Calculated properties

L12 Ni$_3$Fe, (111)-plane biaxial strain: +4.5%; DFT-PBEsol; near-Fermi-level density of states (DOS, window half-width ≈ 0.2 eV): 0.752 states/eV per atom; DOS spin polarization near E$_F$: -59.57 %; highest spin moment of any atom: 2.902 μ_B; energy difference ΔE with respect to the unstrained lattice: 53.79 meV/atom; direction-averaged in-plane stress σ$_{ip}$ (positive for tension): 16.25 GPa [experimental value: unstrained Ni3Fe (Pm-3m): ordered moment 2.97 μB (for Fe, neutron diffraction)]
trigonal CuSn$_4$ (space group P3$_1$21, No. 152); DFT-r2SCAN; bulk modulus: 51 GPa
InSe, sheet; vdW-DF-C09; m$_e$*: 0.18 m_0
tetragonal RuRh$_8$ (space group I4/mmm, No. 139), (001)-plane biaxial strain: +2%; GFN1-xTB (tight binding); energy difference ΔE with respect to the unstrained lattice: 10.93 meV/atom; direction-averaged in-plane stress σ$_{ip}$ (positive for tension): 5.438 GPa
orthorhombic NaAu$_3$ZrSe$_2$S$_2$ (space group Cmm2, No. 35), at the lattice parameters of NaAg$_3$ZrSe$_2$S$_2$; r2SCAN0+SOC; reflectance R at λ = 589 nm: 25.37 %; refractive index at 589 nm: 3.017; absorption index k at 589 nm: 0.186; refractive index at 193 nm: 1.893; absorption index k at 193 nm: 1.539
hexagonal ZrGe$_2$ (space group P6$_2$22, No. 180), at the lattice parameters of TiGe$_2$; DFT-PBEsol; near-Fermi-level density of states (DOS, window half-width ≈ 0.2 eV): 0.399 states/eV per atom
monoclinic Ag$_2$CdSnSe$_2$Te$_2$ (space group C2, No. 5); DFT-r2SCAN; relative energy vs. Fmm2 ordering: -7.355 meV/atom
cubic ScCu$_4$Sn (space group F$\bar{4}$3m, No. 216); DFT-r2SCAN; formation enthalpy: -0.21 eV per atom
cubic BaCaRuGaO$_6$ (space group F$\bar{4}$3m, No. 216); SevenNet-l3i5 (machine-learned potential) (remark: not the ground state); lowest optical phonon frequency at Γ (imaginary shown as negative): -173.2 cm^-1
Cu2CdSiSe2Te2 (space group Fmm2), -2.25% biaxial strain in the (100) plane, other dimensions held; DFT-HSE06; computed minimum direct band gap: 1.272 eV; energy difference ΔE with respect to the unstrained lattice: 11.48 meV/atom; direction-averaged in-plane stress σ$_{ip}$ (positive for tension): -3.192 GPa
C4H5BrN2O (space group P-1), at 1 GPa; HSE06+D3(BJ); computed minimum direct band gap: 5.044 eV; hole eff. mass (directional harmonic avg.): 2.586 m_0
Pd9NiAg2 (space group P4/mmm), -1% biaxial strain in the (001) plane; DFT-r2SCAN (remark: doubtful); cell volume per atom: 14.9 Å³/atom
orthorhombic Hf$_2$FeIr$_3$ (space group Cmmm, No. 65), +1.5% [001] uniaxial strain, lateral dimensions fixed; N12; near-Fermi-level density of states (DOS, window half-width ≈ 0.2 eV): 0.772 states/eV per atom; DOS spin polarization near E$_F$: -32.95 %; highest spin moment of any atom: 1.827 μ_B; energy difference ΔE with respect to the unstrained lattice: 3.344 meV/atom; σ (uniaxial, tension positive): 5.148 GPa
monoclinic Li$_2$Ga$_2$O$_3$Te (space group C2, No. 5); SevenNet-0 (machine-learned potential); Voigt–Reuss–Hill shear modulus: 15.95 GPa; Young's modulus (Voigt–Reuss–Hill average): 42.81 GPa; VRH Poisson's ratio: 0.342; polycrystalline longitudinal elastic wave velocity v$_l$: 4.181 km/s; S-wave velocity of the polycrystalline material: 2.049 km/s; Debye temperature derived from elastic moduli: 261.6 K
rhombohedral ordered Mg$_{0.25}$Cd$_{0.25}$Zn$_{0.5}$O (space group R3m, No. 160); DFT-PBEsol; formation enthalpy: -1.61 eV per atom
tetragonal Ni$_2$N (space group P4$_2$/mnm, No. 136); DFT-r2SCAN; cell volume per atom: 9.6 Å³/atom
Co3Ga (space group Cmcm); DFT-PBEsol; bulk modulus: 211 GPa
LaFe (space group Cmcm); DFT-PBEsol (remark: doubtful: it relaxed to a cell whose proportions differ from the given one's by over 8%); formation enthalpy: 0.15 eV per atom
orthorhombic InGa$_2$NAs$_2$ (space group Imm2, No. 44); MACE-MPA-0 (machine-learned potential); Debye temperature derived from elastic moduli: 271.5 K
tetragonal MgAgP (space group P4/nmm, No. 129); BEEF-vdW; lowest optical phonon frequency at Γ (imaginary shown as negative): 52.23 cm^-1
rhombohedral Zn$_6$S$_3$Se$_2$Te (space group R3m, No. 160); MS0 (remark: doubtful: it includes the strain energy of another functional's geometry); formation enthalpy: -0.67 eV per atom
trigonal W$_2$CrSe$_4$Te$_2$ (space group P3m1, No. 156), at 6 GPa; BEEF-vdW; computed minimum direct band gap: 0.754 eV
AuAlTeSe (space group P4mm); DFT-PBEsol; near-Fermi-level density of states (DOS, window half-width ≈ 0.2 eV): 0.240 states/eV per atom
Co2AuSn (space group P4/mmm), -1% biaxial strain in the (100) plane; PBEsol+SOC; near-Fermi-level density of states (DOS, window half-width ≈ 0.2 eV): 0.817 states/eV per atom; highest spin moment of any atom: 0.645 μ_B; magnitude of the largest atomic orbital magnetic moment: 0.026 μ_B
rhombohedral Sc$_2$TlSe (space group R3m, No. 160); PET-MAD-S 1.6 (machine-learned potential); Voigt–Reuss–Hill shear modulus: 36.56 GPa; Young's modulus (Voigt–Reuss–Hill average): 93.70 GPa; elastic constant C$_{11}$: 107.5 GPa; elastic constant C$_{12}$: 41.14 GPa; elastic constant C$_{13}$: 55.68 GPa; elastic constant C$_{33}$: 130.4 GPa
monoclinic Au$_3$Cu$_7$ (space group C2/m, No. 12), +2.4% [100] uniaxial strain, lateral dimensions fixed; EAM (force field); energy difference ΔE with respect to the unstrained lattice: 6.186 meV/atom; σ (uniaxial, tension positive): 6.026 GPa
cubic IrRhZnGa (space group F$\bar{4}$3m, No. 216); PET-OMat-S (machine-learned potential); bulk modulus: 196 GPa
cubic ZnTiF$_6$ (space group Fm$\bar{3}$m, No. 225), at 16 GPa; vdW-DF2; cell volume per atom: 13.6 Å³/atom
orthorhombic C$_4$H$_4$I$_2$ZnN$_2$ (space group Imma, No. 74), at 3 GPa; optB88-vdW; m$_e$*: 1.08 m_0
monoclinic GeBiTe$_3$ (space group P2$_1$/m, No. 11); r2SCAN+rVV10; lattice constant a: 7.214 Å; b: 4.201 Å; lattice constant c: 10.42 Å; calculated density: 7.076 g/cc; mean distance to the closest neighbouring atom: 2.881 Å; conventional unit-cell parameter β: 99.22 deg
monoclinic ordered CsCaP$_{0.5}$As$_{0.5}$ (space group P2$_1$/m, No. 11); vdW-DF-cx; computed bandgap energy: 1.63 eV
rhombohedral W$_2$Co$_3$Cu (space group R$\bar{3}$m, No. 166); DFT-PBEsol; formation enthalpy: 0.09 eV per atom